Calculated properties

When cadmium gallium selenide (CdGa2Se4) (space group P-42m, no. 111) is calculated with HLE16, the calculated lowest direct bandgap is 1.844 eV. In experiments on CdGa2Se4 (I-4), the smallest direct gap is 2.5 eV (photoconductivity).
We ran GGA-PBEsol on BiNbO4 (space group Cmc21) and found that its calculated lowest direct bandgap is 2.766 eV. In experiments on BiNbO4 (P-1), the optical gap is 3.36 eV (at an unstated temperature, by diffuse reflectance, on a polycrystal).
We ran HSE on ordered Cd0.4Zn0.6S0.4Se0.6 (space group R3m, no. 160) (-2% biaxial strain in the (11-20) plane) and found that its calculated lowest direct bandgap is 1.770 eV, its elastic strain energy is 6.472 meV atom⁻¹ and its direction-averaged in-plane stress σip (positive for tension) is -2.155 GPa.
We ran r²SCAN on ordered InP0.4As0.6 (space group Imm2, no. 44) and found that its calculated lowest direct bandgap is 0.426 eV. Experiment gives InP0.4As0.6 (alloy, F-43m) a band gap of 0.79 eV (film, 77 K, photoluminescence).
When molybdenum oxide (MoO3) (space group P6_3, no. 173) (+2.4% biaxial strain in the (10-10) plane) is calculated with B1WC, the calculated lowest direct bandgap is 3.859 eV. In experiments on MoO3 (orthorhombic alpha-MoO3, Pnma), the smallest direct gap is 3.2 eV (nanostructure, diffuse reflectance spectroscopy).
When PbB2HfO6 (space group R-3, no. 148) is calculated with r²SCAN, the calculated lowest direct bandgap is 4.855 eV.
We ran revPBE0 on kesterite-type Cu2ZnSnS4 (-1.2% biaxial strain in the (001) plane) and found that its calculated lowest direct bandgap is 2.055 eV.
We ran HSE on MoSiGe (space group P3212) (-0.75% biaxial strain in the (0001) plane) and found that its calculated lowest direct bandgap is 1.033 eV, its elastic strain energy is 1.985 meV atom⁻¹ and its direction-averaged in-plane stress σip (positive for tension) is -3.092 GPa.
We ran r2SCAN+rVV10 on ordered W0.25Mo0.75S1.5Te0.5 (space group P3m1, no. 156) (-1.2% biaxial strain in the (0001) plane) and found that its calculated lowest direct bandgap is 1.481 eV.
We ran HSE on SnSi2Ge3 (space group Cm, no. 8) (-1% biaxial strain in the (001) plane) and found that its calculated lowest direct bandgap is 1.159 eV, its elastic strain energy is 2.310 meV atom⁻¹ and its direction-averaged in-plane stress σip (positive for tension) is -1.592 GPa.
When barium magnesium phosphide (BaMg5P4) (space group P-3m1, no. 164) (+0.75% uniaxial strain along [1-100]) is calculated with DD-r2SCANH, the calculated lowest direct bandgap is 2.496 eV.
We ran HSE on AuCuGa2O4 (space group P-6m2) and found that its calculated lowest direct bandgap is 2.950 eV, its harmonic mean of the directional hole effective masses is 0.410 mₑ, its G_Hill is 62.74 GPa, its Young's modulus (Voigt–Reuss–Hill average) is 168.0 GPa, its elastic stiffness coefficient c11 is 260.3 GPa and its elastic stiffness coefficient c12 is 98.10 GPa.
We ran HSE on ilmenite-type CaSnO3 and found that its calculated lowest direct bandgap is 5.112 eV.
When ZnSiO3 (space group R3c, no. 161) is calculated with WC, the calculated lowest direct bandgap is 3.762 eV.
When TiSiC2 (space group P-4m2) is calculated with HSE, the calculated lowest direct bandgap is 1.639 eV.
When dolomite CaMgC2O6 (space group R-3, no. 148) is calculated with mBJ, the calculated lowest direct bandgap is 7.548 eV.